Compound & Symmetry & System & Functional & Result & expt. \\
\hline
orthorhombic Ga₂ScY & Amm2, #38 & - & MS-B86bl & DOS within ~0.2 eV of EF 0.797 states/eV per atom; average band velocity magnitude at EF 3.086 10⁵ m/s & - \\
Al2PAs & Pmc21 & +0.5% uniaxial strain along [100] & GFN1-xTB (tight binding) & strain energy 0.151 meV/atom; tension-positive uniaxial stress 0.451 GPa & - \\
trigonal HfS₄Sn & P3m1, #156 & - & r2SCAN+D3(BJ) & cell parameter a 3.639 Å; c 11.89 Å; crystal density 5.182 g/cm^3; average nearest-neighbor distance ⟨dNN⟩ 2.551 Å; distance from sulfur to the closest atom in its first coordination shell 2.538 Å; longest S–neighbour distance in the first coordination sphere 2.564 Å & - \\
Sr2HfTe4 & Pbam & - & DFT-PBEsol & mean atomic volume 33.6 A^3/atom & - \\
L12 Pt₃V & - & uniaxial strain ∥ [111]: -2% & DFT-HSE06 & mean atomic volume 14.7 A^3/atom & unstrained Pt3V (Pm-3m): volume = 14.49 Å³/atom (diffraction) \\
CdI2-type HfSe₂ & - & [112̄0] axis strained by -1.5%, remaining dimensions unchanged & PET-MAD-S 1.6+D3(BJ) (machine-learned potential) & strain energy 2.161 meV/atom; tension-positive uniaxial stress -1.852 GPa & - \\
trigonal Hf₂PZr₂ & P3̄m1, #164 & - & rMS-RPBEl & formation energy from the elements -0.43 eV per atom & - \\
tetragonal CoZr₂ & I4/mcm, #140 & - & DFT-PBEsol & lowest zone-center optical phonon frequency (negative if imaginary) 72.84 1/cm & - \\